At the PBE+D3(BJ) level, Ga7PAs6 in No. 160 (under biaxial strain of -2.4% in the (0001) plane) shows an average electron effective mass of 0.04 mₑ. At the DFT (PBEsol) level, Mg2NiCd2Zn in F222 (+2% uniaxial strain along [100]) shows a volume of 17.6 Å3/atom. At the DFT (PBEsol) level, Pb2HfTiO6 in No. 225 (-2.25% (001) biaxial strain, out-of-plane dimension fixed) shows a mean distance to the closest neighbouring atom of 2.101 Å, a shortest Ti nearest-neighbour distance of 1.905 Å and a maximum first-shell bond length around titanium of 1.957 Å. According to DFT-LDA, LiMg2Sn in No. 8 (shear strain of +3% between the [100] and [010] directions) has a computed bandgap energy of 0.00 eV. At the DFT (PBEsol) level, Hf2Ta3Nb2C7 in I4mm (-1% biaxial strain in the (001) plane) shows an a-axis length of 3.141 Å, a unit-cell parameter c of 31.51 Å, a density ρ of 12.50 g cm⁻³, a mean distance to the closest neighbouring atom of 2.212 Å, a shortest Hf nearest-neighbour distance of 2.221 Å and a maximum first-shell bond length around hafnium of 2.299 Å. According to PW91, TaNbC2 in P-6m2 (-2.4% biaxial strain in the (0001) plane) has a DOS near EF (about ±0.2 eV) of 0.775 states/eV per atom, a Fermi-surface average of vF of 3.560 10⁵ m/s, an E(ε) − E(0) of 27.03 meV atom⁻¹ and a mean in-plane normal stress in the tension-positive convention of -15.52 GPa. According to DFT (PBE), Fe2PtPd2Ni3 in No. 25 has a DOS near EF (about ±0.2 eV) of 0.845 states/eV per atom, a spin polarisation in the vicinity of the Fermi level of -61.01 % and a largest single-site spin moment (m_max) of 3.147 μB. At the rev-vdW-DF2 level, LiFeH4 in No. 65 shows an a-axis length of 5.659 Å, a cell parameter along the b axis of 6.267 Å, a unit-cell parameter c of 2.523 Å, a density ρ of 2.480 g cm⁻³ and a mean distance to the closest neighbouring atom of 1.640 Å. According to DFT (PBEsol), wurtzite AlN in P63mc has a softest optical mode frequency at q = 0 (negative if unstable) of 235.5 cm-1 and an orientationally averaged electronic relative permittivity εr,∞ of 4.563. As measured, AlN (P63mc) has an electronic permittivity of 4.6. According to r2SCAN+D3(BJ), CuGaO2 in I4mm (at 8 GPa) has a volume of 11.4 Å3/atom. Experimentally, CuGaO2 (R-3m) at ambient pressure has a volume of 11.32 Å³/atom (diffraction). At the PBE+D3(BJ) level, ordered W0.5Mo0.5Se2 in No. 187 (under biaxial strain of +0.8% in the (0001) plane) shows a harmonic average of the effective mass of holes over crystal directions of 0.827 mₑ, an E(ε) − E(0) of 1.664 meV atom⁻¹ and a mean in-plane normal stress in the tension-positive convention of 1.762 GPa. At the MACE-MPA-0 (machine-learned potential) level, rock-salt BaS in No. 225 shows a volume of 33.8 Å3/atom. In the lab, it shows a volume of 32.58 Å³/atom (diffraction).